DFT results

[DFT (r2SCAN)] lead rhodium oxide (PbRh₂O₄) [P2₁/m]: bulk modulus = 133 GPa
[DFT (r2SCAN)] half-Heusler NbIrGe: bulk modulus = 206 GPa
[DFT (r2SCAN)] intermetallic Sc₄Ru₂ZnAl [P4/mmm]: bulk modulus = 118 GPa
[DFT (r2SCAN)] cobalt nickel silicide (CoNi₃Si₈) [C2/m]: bulk modulus = 179 GPa
[DFT (r2SCAN)] Mn₂Fe₂AsSe₂ [P4/nmm]: bulk modulus = 81 GPa
[r²SCAN+rVV10] In₅As₃P₂ [R3m]: bulk modulus = 64 GPa
[r²SCAN+U] barium copper oxide (Ba₃Cu₂O₅) [Immm]: bulk modulus = 97 GPa
[r²SCAN+rVV10] Zn₃GeP₂Se₂ [P4̄m2]: bulk modulus = 77 GPa
[DFT (r2SCAN)] Be₁₈Si₅C₁₄ [P4̄m2]: bulk modulus = 213 GPa
[r²SCAN+rVV10] gold vanadium telluride (Au₃VTe₄) [P4̄3m]: bulk modulus = 31 GPa
[r²SCAN+rVV10] CaSO₄ [P2₁/c]: bulk modulus = 52 GPa [measured: CaSO4 (Cmcm): bulk modulus 54.9 GPa (295 K, Voigt-Reuss-Hill average of measured elastic constants)]
[r²SCAN+U] barium molybdenum oxide (Ba₂MoO₄) [Immm]: bulk modulus = 122 GPa
[r²SCAN+rVV10] RhSiSe [P2₁/c]: bulk modulus = 144 GPa
[DFT (PBEsol)] A15 Ti₃Sb: bulk modulus = 130 GPa
[DFT (r2SCAN)] hafnium beryllium boride (HfBeB) [P6̄m2]: bulk modulus = 188 GPa
[DFT (PBEsol)] Sc₃B₄Se [P6̄m2]: bulk modulus = 164 GPa
[DFT (r2SCAN)] iron palladium phosphide (FePdP) [Pnma]: bulk modulus = 155 GPa
[DFT (PBEsol)] intermetallic VW₃ [Fm3̄m]: bulk modulus = 296 GPa
[DFT (r2SCAN)] rubidium cobalt sulfide (RbCo₅S₈) [C2/m]: bulk modulus = 85 GPa
[r²SCAN+rVV10] PrSb₃S₆ [P2₁/m]: bulk modulus = 34 GPa
[DFT (r2SCAN)] PbGeO₃ [Cmc2₁]: bulk modulus = 32 GPa [measured: PbGeO3 (Pm-3m): bulk modulus 196 GPa (powder, Birch-Murnaghan fit to diamond-anvil-cell P-V data)]
[r²SCAN+U] CaV2O6 [C2/c]: bulk modulus = 38 GPa [measured: CaV2O6 (C2/m): bulk modulus 49.1 GPa (powder, high-pressure synchrotron X-ray diffraction)]
[DFT (r2SCAN)] thallium zinc selenide (Tl₂Zn₃Se₄) [P2/c]: bulk modulus = 32 GPa
[DFT (r2SCAN)] radium barium lead telluride (RaBa₂PbTe₄) [Cmmm]: bulk modulus = 32 GPa
[DFT (r2SCAN)] PbBi4Ta2O11Te [Ima2]: bulk modulus = 66 GPa
[r²SCAN+rVV10] Ba₁₁CdTe₄O₂₄ [I4₁/a]: bulk modulus = 102 GPa
[DFT (r2SCAN)] copper telluride (Cu₅Te₄) [P4mm]: bulk modulus = 47 GPa
[DFT (r2SCAN)] PbSnS2 [R3m]: bulk modulus = 41 GPa
[r²SCAN+rVV10] Sb(BO₃)(TeO₃) [P3]: bulk modulus = 69 GPa
[r²SCAN+rVV10] LaBe2N2 [P4/mbm]: bulk modulus = 141 GPa
[DFT (r2SCAN)] ScHfZrN3 [P3m1]: bulk modulus = 249 GPa
[DFT (r2SCAN)] calcium magnesium oxide (Ca₆Mg₂O) [Fm3̄m]: bulk modulus = 30 GPa